Calculated properties

Crystal  Symmetry  Case  Functional  Remark  Result  experimental value
alpha-quartz GeO2  -  -  HSE06@PBE  -  calculated band gap 5.04 eV  band gap = 6.6 eV (hexagonal, quartz type)
orthorhombic CaZrO3  Pnma, no. 62  -  GGA-PBE  -  formation energy -3.31 eV per atom  formation enthalpy = -1776 kJ/mol (powder, 298.15 K, hydrofluoric acid solution calorimetry)
Cd8TeS3Se4  R3m  -  PET-OMat-S (machine-learned potential)  -  elastic constant C44 12.86 GPa; highest zone-centre vibration of the computed cell 247.9 cm⁻¹; energy of mixing from Cd2SSe and Cd2TeSe in the R3m structure 7.215 meV/atom; Poisson's ratio (Hill average) 0.353; longitudinal speed of sound in a polycrystal 3.569 km/s; transverse speed of sound in a polycrystal 1.702 km/s  -
(001)-oriented ZrTiO4 surface  I4_1/a, no. 88  7.8 Å thick film  DFT-LDA  -  surface energy 1.44 J/m²  -
HfTi3O8  Cmmm, no. 65  niobium-for-titanium substitution (Nb_Ti) (site 1 of 2), 1-in-6 replacement  GGA-PBE  -  net spin moment of the cell 1 μB; largest spin moment on one atom 0.179 μB  -
MnSe  P-3m1  neutral Se vacancy, 36-atom cell, Se-rich  LAK  doubtful: it includes the strain energy of another functional's geometry  formation energy 2.87 eV  -
(11-20)-oriented PbSnSSe surface  R3m, no. 160  8.5 Å thick film  GGA-PBE  -  surface energy 0.17 J/m²  -
ScInZr2N4  R3m  Cd substituting for In, 1 in 4  r²SCAN  -  density of states within about 0.4 eV of the Fermi level 0.180 states/eV per atom  -
K3GaP2  C2/c  (110) surface, 21.8 Å film  GGA-PBE  -  mean distance to the nearest neighbour 2.725 Å; distance between the film's outermost nuclei 19.05 Å; shortest distance between two atoms 2.163 Å  -
HfPt2Se6  C2/m, no. 12  2D slab, 2-layer slab  GGA-PBE  -  electron affinity 4.68 eV  -
In2Ga3P2As3  Cm, no. 8  neutral antisite arsenic on the gallium sublattice (As_Ga) (next to 2 As and 2 P), 30-atom simulation cell, with respect to the elemental phases  GGA-PBEsol  doubtful  formation energy 1.94 eV  -
NbNO  C2/m  -  vdW-DF-cx  -  formation energy -2.03 eV per atom  -